Calculated properties

BeCd₃S₂Se₂ (R3m) was studied in r2SCAN (remark: without LO-TO splitting), where its highest zone-center phonon equals 592 cm⁻¹.

Zr₂CN₄ (P3̄m1) was studied in PBEsol (remark: without LO-TO splitting), where its highest zone-center phonon equals 2081 cm⁻¹.

AcF₂I (P3̄m1) was studied in HSE06+D3(BJ) (remark: without LO-TO splitting), where its highest zone-center phonon equals 333 cm⁻¹.

Ba₂SrRuSe₆ (I4/m) was studied in PBEsol (remark: without LO-TO splitting), where its highest zone-center phonon equals 214 cm⁻¹.

Within r2SCAN, PdAgO₂ (Pmmm) (+2% (001) biaxial strain) (remark: without LO-TO splitting) is found to have a highest zone-center phonon of 545 cm⁻¹.

Within GAM, BaCaNi (P2₁/m) (-1% [100] uniaxial strain) (remark: without LO-TO splitting) is found to have a highest zone-center phonon of 178 cm⁻¹.

Within HSE06+D3, Li₂TeIBr₅ (Cm) (remark: without LO-TO splitting) is found to have a highest zone-center phonon of 264 cm⁻¹.

Within Stillinger-Weber (force field), Hg₂Zn₃Se₄Te (R3m) (-1% (0001) biaxial strain) (remark: without LO-TO splitting) is found to have a highest zone-center phonon of 321 cm⁻¹.

Ba₂GaO₃Cl (P4/nmm) (in the Ba₂ScO₃Cl lattice) was studied in PBEsol (remark: without LO-TO splitting), where its highest zone-center phonon equals 616 cm⁻¹.

Within BEEF-vdW, SrNiAuGa (R3m) (remark: without LO-TO splitting) is found to have a highest zone-center phonon of 187 cm⁻¹.

Within r2SCAN, InAl₃N₂As₂ (P3m1) (remark: without LO-TO splitting) is found to have a highest zone-center phonon of 703 cm⁻¹.

Within MACE-MPA-0 (machine-learned potential), TaNiSi (F4̄3m) ((001)-plane biaxial strain: +2%, cell clamped out of plane) (remark: without LO-TO splitting) is found to have a highest zone-center phonon of 289 cm⁻¹.

ZrNbN₂ (P4/mmm) (sheared by +3.38% between the [110] and [001] axes) was studied in SevenNet-0 (machine-learned potential) (remark: without LO-TO splitting), where its highest zone-center phonon equals 377 cm⁻¹.

Ag2B2SeTe3 (C2) was studied in PBEsol (remark: without LO-TO splitting), where its highest zone-center phonon equals 556 cm⁻¹.

AgNCO (P2₁/m) ((001)-plane biaxial strain: +2%, cell clamped out of plane) was studied in LDA (remark: without LO-TO splitting), where its highest zone-center phonon equals 2263 cm⁻¹. In experiments on unstrained AgNCO (P21/m), the highest zone-centre phonon is 2152 cm⁻¹ (powder, FT-IR absorption).

niobium (Fddd) (+0.75% (010) biaxial strain) was studied in PBEsol (remark: without LO-TO splitting), where its highest zone-center phonon equals 225 cm⁻¹.

MgZn₃Se₃Te (Pmm2) (in the CdZn₃Se₃Te lattice) was studied in PET-OMAD-S (machine-learned potential) (remark: without LO-TO splitting), where its highest zone-center phonon equals 303 cm⁻¹.

CaPdGa₂Sn (I4mm) was studied in PBEsol (remark: without LO-TO splitting), where its highest zone-center phonon equals 188 cm⁻¹.

Ti₄C₂SiSn (P6̄m2) was studied in PBEsol (remark: without LO-TO splitting), where its highest zone-center phonon equals 636 cm⁻¹.

SnSi₃ (Cm) (-1.5% (001) biaxial strain) was studied in SevenNet-0 (machine-learned potential) (remark: without LO-TO splitting), where its highest zone-center phonon equals 435 cm⁻¹.

Within r2SCAN, GaAlAsSb (R3m) (sheared by +3% between the [112̄0] and [0001] axes) (remark: without LO-TO splitting) is found to have a highest zone-center phonon of 365 cm⁻¹.

Mg₅Y (Cmmm) (sheared by +2.4% between the [001] and [100] axes) was studied in HSE06 (remark: without LO-TO splitting), where its highest zone-center phonon equals 237 cm⁻¹.

Within SevenNet-0 (machine-learned potential), MgFeGa (I4mm) (remark: not the ground state; without LO-TO splitting) is found to have a highest zone-center phonon of 311 cm⁻¹.

InAl₅P₄As₂ (P3m1) (in the InAl₅P₄Sb₂ lattice) was studied in PBEsol (remark: without LO-TO splitting), where its highest zone-center phonon equals 421 cm⁻¹.